{"formula": "L12 Mn3Ge", "sg": "Pm-3m", "case": "+2.4% uniaxial strain along [001], other dimensions held", "observed": "unstrained Mn3Ge (Pm-3m): ordered moment 0.87 μB (powder, for Mn, saturation magnetisation per Mn)", "xc": "DFT (PBEsol)", "N(E) within ~0.2 eV of EF [states/eV per atom]": 1.167, "average Fermi velocity [10⁵ m/s]": 1.843, "spin polarization ratio near the Fermi energy [%]": 56.93, "maximum local spin moment [μB]": 1.746, "total energy per atom referenced to zero strain [meV per atom]": 5.124, "uniaxial tensile stress (negative in compression) [GPa]": 5.653}
{"formula": "Mg₂Zn₃S₃Te₂", "sg": "No. 160", "case": "+2% strain applied along the [11̄00] axis", "xc": "PBEsol+U", "theoretical bandgap [eV]": 0.69}
{"formula": "ZnGa₄P₄S", "sg": "No. 160", "case": "+0.5% (112̄0) biaxial strain", "xc": "HSE12", "theoretical bandgap [eV]": 2.49}
{"formula": "TaMo₂", "sg": "No. 227", "xc": "DFT (PBEsol)", "remark": "doubtful", "bulk resistivity at room temperature [μΩ-cm]": 94.2}